Simulation summary

- CdZn2SSe2 (P3m1), external pressure of 1.5 GPa: GGA-PBEsol (remark: without LO-TO splitting) maximum zone-center phonon frequency (no LO-TO splitting) 320 cm-1
- InGa3N4 (P3m1): GGA-PBE length of lattice vector a 3.303 angstrom, length of lattice vector c 10.83 angstrom, density ρ 6.165 g cm⁻³, mean nearest-neighbour distance 1.985 angstrom
- CdTe (cadmium telluride), -1.2% uniaxial strain parallel to [110]: PBE0 calculated band gap 1.93 eV [experiment: unstrained CdTe (cubic, F-43m): band gap 1.45 eV]
- Ni4GeSi3 (Pm), on the lattice of Pt4GeSi3: LDA calculated band gap 0.00 eV
- AlN (aluminum nitride) (Fm-3m), external pressure of 3 GPa: GGA-PBE conduction-band effective mass 0.41 m_0
- InP (indium phosphide): GGA-PBE cell volume per atom 26.3 Å^3/atom [experiment: volume 25.41 Å³/atom (diffraction)]
- GeSi7 (P-4m2), (001) plane strained biaxially by -3%: PET-MAD-S 1.6 (machine-learned potential) wavenumber of the lowest-lying optical phonon at the Brillouin zone centre (negative if imaginary) 107.4 cm-1
- Ag2In (Cm), (001) plane strained biaxially by +2.4%: GGA-PBE average DOS within approximately ±0.2 eV of the Fermi level 0.263 states/eV per atom, strain energy Es 6.736 meV per atom, half-trace of the in-plane stress tensor (compression negative) 2.095 GPa
- GePb3C3Sn (Pmm2), -2.25% uniaxial strain along [100], other dimensions held: LAK average DOS within approximately ±0.2 eV of the Fermi level 0.163 states/eV per atom
- HfTiW2Si4 (Pm): PET-OMat-S (machine-learned potential) bulk modulus 186 GPa
- 3R-tungsten disulfide (R3m), (10-10) plane strained biaxially by -2%: GFN1-xTB (tight binding) (remark: without LO-TO splitting) maximum zone-center phonon frequency (no LO-TO splitting) 451 cm-1 [experiment: WS2 (P63/mmc): highest zone-centre phonon 438 cm⁻¹ (at 300 K, by infrared reflectance, on a pressed pellet)]
- GeSi3C3Sn (P3m1): revTPSS average DOS within approximately ±0.2 eV of the Fermi level 0.131 states/eV per atom
- Li2In2SeS3 (C2): PET-MAD-S 1.6 (machine-learned potential) (remark: without LO-TO splitting) maximum zone-center phonon frequency (no LO-TO splitting) 370 cm-1
- CdSn5O6 (P4mm): r2SCAN+D3(BJ) formation enthalpy -1.30 eV atom⁻¹
- TiTa2Nb2Ru5 (P4/mmm): MS2 average DOS within approximately ±0.2 eV of the Fermi level 0.862 states/eV per atom
- ScCd (Pm-3m), in the ScAg lattice: GGA-PBE elastic stiffness constant C44 74.56 GPa, Voigt-Reuss-Hill Poisson ratio ν_VRH 0.325